Benchmark for C8H8I2NO2Rh (P-1)

Volume. Calculations give 14.07 Å³/atom with r2SCAN+rVV10. Experiment gives 14.70 Å³/atom (150 K, diffraction).